Calculated properties

Formula; Symmetry; Case; observed; Theory; Remark; Result
L21 TiCo2Al; -; -; saturation moment per atom = 0.185 μB; rVV10; -; net moment 0.2 μB/atom
InGaS2; R3m; +0.5% uniaxial strain along [0001]; -; rVV10; without LO-TO splitting; top optical phonon 317 cm-1
Mg2Cd2Zn2Se3S3; P1; -; -; HSE06; -; mean electron mass 0.18 m_e
Ti3MoCN3; Pmm2; -; -; PBEsol; -; "density of states within about 0.2 eV of the Fermi level 0.424 states/eV per atom; shear modulus (Hill average) 187.4 GPa; Young's modulus (Hill average) 467.2 GPa; Poisson's ratio (Hill average) 0.247; longitudinal speed of sound in a polycrystal 9.346 km/s; transverse speed of sound in a polycrystal 5.420 km/s"